Task: estimate the r2SCAN+U result for Cu₂NiSiO₅ (C2/c).
Answer: max. atomic moment 1.72 μB and magnetization 0.00 T

Q: What does r2SCAN+U give for CuV₃O₈ (P1̄)?
A: The max. atomic moment is 0.76 μB, the magnetization is 0.00 T and the energy change from FM to the most stable non-FM ordering is -16 meV per magnetic atom.

Measurements on NiWO4 (P2/c) find an ordered moment of 2.25 μB (single crystal, for Ni, single-crystal neutron diffraction).
Q: What does r²SCAN give for NiWO₄ (P2/c)?
A: The max. atomic moment is 1.63 μB, the magnetization is 0.00 T and the energy change from FM to the most stable non-FM ordering is -16 meV per magnetic atom.

Q: What does r²SCAN give for Fe13Co3 (P4/mmm)?
A: The max. atomic moment is 2.84 μB, the magnetization is 2.51 T, the modulus of the electron spin polarization P(EF) is 48 % and the energy change from FM to the most stable non-FM ordering is 197.4 meV per magnetic atom.

Q: What does r²SCAN give for Na2Mn2S3 (C2/c)?
A: The max. atomic moment is 4.07 μB, the magnetization is 0.00 T and the energy change from FM to the most stable non-FM ordering is -211 meV per magnetic atom.

Task: estimate the r²SCAN result for G-phase Hf₆Co₁₆Si₇.
Answer: max. atomic moment 1.13 μB, magnetization 0.00 T, modulus of the electron spin polarization P(EF) 0.00 % and energy change from FM to the most stable non-FM ordering -24 meV per magnetic atom

Q: What does HSE give for NbV3O8 (Cm)?
A: The max. atomic moment is 1.44 μB, the magnetization is 0.00 T and the energy change from FM to the most stable non-FM ordering is -8 meV per magnetic atom.

Task: estimate the r²SCAN result for quadruple perovskite CaCu₃Mn₄O₁₂.
Answer: max. atomic moment 2.42 μB and magnetization 0.57 T

Task: estimate the r2SCAN+U result for CaMn₂SnO₆ (R3).
Answer: max. atomic moment 4.07 μB, magnetization 0.80 T and energy change from FM to the most stable non-FM ordering 31 meV per magnetic atom

Task: estimate the r²SCAN result for Ti₂Zn₂In (Cmmm) (remark: the magnetic order is undecided).
Answer: max. atomic moment 0.47 μB, magnetization 0.00 T, modulus of the electron spin polarization P(EF) 0.00 % and energy change from FM to the most stable non-FM ordering -2 meV per magnetic atom

Task: estimate the HSE result for Ca₃V₂O₇ (Cmc2₁) (remark: the magnetic order is undecided).
Answer: max. atomic moment 0.77 μB and magnetization 0.17 T

Task: estimate the r2SCANh result for Cr₆O₁₁ (P1̄).
Answer: max. atomic moment 2.20 μB and magnetization 1.01 T

Q: What does HSE give for LuZnFeO₄ (R3m)?
A: The max. atomic moment is 3.91 μB, the magnetization is 0.00 T and the energy change from FM to the most stable non-FM ordering is -163 meV per magnetic atom.

Task: estimate the r²SCAN result for FeNiAs (Pm).
Answer: max. atomic moment 2.89 μB, magnetization 0.00 T, modulus of the electron spin polarization P(EF) 0.00 % and energy change from FM to the most stable non-FM ordering -73 meV per magnetic atom

Experimentally, FeGaO3 (Pc2_1n, Pna21) has an ordered moment of 4.5 μB (for Fe, Fe2 site). Experimentally, FeGaO3 (orthorhombic Pc2_1n, Pna21) has a saturation moment per atom of 0.09 μB (ceramic, 5 K, vibrating sample magnetometry).
Task: estimate the r²SCAN result for LiNbO3-type FeGaO3 (R3c).
Answer: max. atomic moment 3.78 μB, magnetization 0.00 T and energy change from FM to the most stable non-FM ordering -222 meV per magnetic atom

Q: What does revTPSS give for Fe₅CoGa₂ (P4̄m2) (remark: the magnetic order is undecided)?
A: The max. atomic moment is 2.48 μB, the magnetization is 1.48 T and the modulus of the electron spin polarization P(EF) is 23 %.